[SevenNet-0 (machine-learned potential)] monoclinic Al₅Cu₃AuAg (space group Cm, #8): shear modulus (Hill average) = 21.00 GPa, Young's modulus (Hill average) = 59.23 GPa, highest zone-centre vibration of the computed cell = 347.6 cm⁻¹, energy of mixing from Au2Cu3Al5 and Ag2Cu3Al5 in the C2/m structure = -4.735 meV/atom
[PBEsol] tetragonal AlZnV₂ (space group P4/mmm, #123), (110) surface plane, 9.1 Å thin film: mean distance to the nearest neighbour = 2.554 Å, distance between the film's outermost nuclei = 7.607 Å, shortest distance between two atoms = 2.491 Å
[PBE+D3(BJ)] W3MoSe3Te5 (space group Pm), P substituting for Se (site 1 of 3), 1 in 6: lattice constant a = 6.199 Å, lattice constant b = 3.398 Å, lattice constant c = 13.07 Å, mean distance from the doped site to its 3 nearest neighbours = 2.454 Å, change in volume per atom = -0.940 %
[LDA] monoclinic Ag₃LiPt₂H₄ (space group C2, #5): volume = 11 Å³/atom
[HSE06@PBE] InAlO3 (space group R3m), (11-20) surface, 4.9 Å film: calculated band gap = 2.8 eV
[PBE+D3] monoclinic BiSb₃Se₃Te₃ (space group Cm, #8), isolated sheet, 2 monolayers: hole mass (harmonic mean over directions) = 0.478 m_e
[PBEsol] tetragonal ordered Sc₀.₅Al₀.₅N (space group I4₁/amd, #141), (001) surface plane, 4.2 Å thin film: surface energy = 1.5 J/m2
[PBEsol] wurtzite cadmium(II) selenide (space group P6₃mc, #186), (112̄0) surface plane, 4.3 Å thin film: ionization energy = 5.9 eV; vs measured: CdSe (P63mc): ionisation energy = 6.62 eV (photoemission)
[SevenNet-l3i5 (machine-learned potential)] Au4Cu (space group R-3m), (10-11) surface, 7.6 Å film: surface energy = 0.9 J/m2; vs measured: Cu0.2Au0.8 (alloy): mean surface energy = 1.14 J/m² (1123 K)
[optB86b-vdW] fluorite-type PtAl2 (space group Fm-3m) (remark: doubtful: it includes the strain energy of another functional's geometry): formation energy = -0.9 eV/atom; vs measured: formation enthalpy = -252 kJ/mol (quoted from the de Boer and Pretorius compilations)
[PBE] trigonal ordered Cd₀.₅Hg₀.₅Te (space group P3m1, #156) (remark: doubtful: it includes the strain energy of another functional's geometry): formation energy = -0.3 eV/atom
[r2SCAN] A15 GaNb₃, neutral niobium vacancy defect (Vac(Nb)), periodic cell with 32 atoms: mean outward shift of the defect site's first shell of neighbours = 0.004 Å, largest shift of a host atom = 0.228 Å
[r2SCAN+D3(BJ)] monoclinic Pt₂SnS₂Se₄ (space group C2, #5), isolated sheet, 2 monolayers: mean distance to the nearest neighbour = 2.465 Å, height between the outermost atoms = 8.806 Å, mean spacing of the layers = 5.921 Å
[r2SCAN] trigonal carborundum (space group P3m1, #156), gallium substitutional on silicon (Ga(Si)) (site 2 of 5), 1 in every 20 substituted: calculated widest gap near the Fermi level = 1.814 eV, calculated gap between filled and empty levels = 0.000 eV; vs measured: undoped SiC (α, P63mc): band gap = 3.0 eV (300 K)
[PBE+D3] tetragonal ordered InP₀.₅As₀.₅ (space group P4̄m2, #115), neutral phosphorus vacancy defect (Vac(P)), periodic cell with 32 atoms: calculated widest gap near the Fermi level = 0.578 eV, calculated gap between filled and empty levels = 0.000 eV
[r2SCAN] tetragonal Cr₂Nb₂CN (space group P4mm, #99), (110) surface plane, 8.6 Å thin film: density of states within about 0.2 eV of the Fermi level = 0.552 states/eV per atom
[PBE] Heusler Ni2MnSn (space group Fm-3m), (110) surface, 4.3 Å film: density of states within about 0.2 eV of the Fermi level = 0.795 states/eV per atom, spin polarisation near the Fermi level = -15.46 %
[HSEsol] ordered Sc₀.₅In₀.₅N, film, in (110) orientation,, ~9 Å slab cut parallel to the {100} planes of the cubic parent structure: calculated band gap = 0.9 eV
[r2SCAN+rVV10] Al₄Sr, film, in (100) orientation,, ~11 Å thick: density of states within about 0.2 eV of the Fermi level = 0.327 states/eV per atom
[PBE+D3(BJ)] orthorhombic AuCsIBr₂ (space group Fmmm, #69) (remark: doubtful: it includes the strain energy of another functional's geometry): energy of mixing from CsAuBr3 and CsAuI3 in the I4/mmm structure = -0.369 meV/atom
[PET-OMAD-S (machine-learned potential)] WC (space group P63mc): formation energy = 0.5 eV/atom; vs measured: WC (P-6m2): formation enthalpy = -38 kJ/mol (298 K)
[rSCAN] A15 IrMo₃, cobalt substitutional on iridium (Co(Ir)), 1 in every 8 substituted (remark: doubtful: it includes the strain energy of another functional's geometry): substitution energy = 0.7 eV
[r2SCAN+rVV10] low cristobalite (silicon(IV) oxide), (100) surface plane, 5.0 Å thin film: electron affinity = 2.3 eV; vs measured: SiO2 (phase not stated): electron affinity = 0.9 eV
[PBEsol] monoclinic ordered Hf₀.₅Ti₀.₅O₂ (space group P2₁/m, #11): calculated widest gap near the Fermi level = 3.512 eV, calculated gap between filled and empty levels = 3.512 eV; vs measured: Hf0.5Ti0.5O2 (orthorhombic, Pbcn): optical gap = 3.42 eV (film, annealed, indirect allowed transition, XPS Hf:Ti 0.38:0.62, optical absorption)
[PBE] rutile vanadium(IV) oxide (space group P4₂/mnm, #136): density of states within about 0.4 eV of the Fermi level = 0.494 states/eV per atom, spin polarisation near the Fermi level = 88.41 %, largest spin moment on one atom = 1.181 μB
[PBEsol] trigonal Hg₃SeTe₂ (space group P3m1, #156), neutral tellurium vacancy defect (Vac(Te)) (site 1 of 2), 24-atom supercell, elemental reference states: formation energy = 1.8 eV
[LDA] trigonal Sn₂SiGe₃ (space group P3m1, #156), neutral antisite germanium on the silicon sublattice (Ge(Si)), 24-atom supercell, elemental reference states: formation energy = -0.2 eV
[EAM (force field)] B11 CuTi, (101) surface plane, 13.8 Å thin film: surface energy = 1.7 J/m2
[MACE-MPA-0+D3(BJ) (machine-learned potential)] cubic TiZrSrBaO₆ (space group F4̄3m, #216): formation energy = -3.4 eV/atom
[PBEsol] Ba2Zr7O16 (space group R-3): lattice constant a = 6.455 Å, lattice constant c = 27.10 Å
[r2SCAN] WCu5 (space group P6322), (10-10) surface, 7.8 Å film: density of states within about 0.2 eV of the Fermi level = 0.775 states/eV per atom
[PBEsol+D3(BJ)] tetragonal KRb₂AsCl₅F (space group I4mm, #107) (remark: doubtful: it includes the strain energy of another functional's geometry): formation energy = -1.8 eV/atom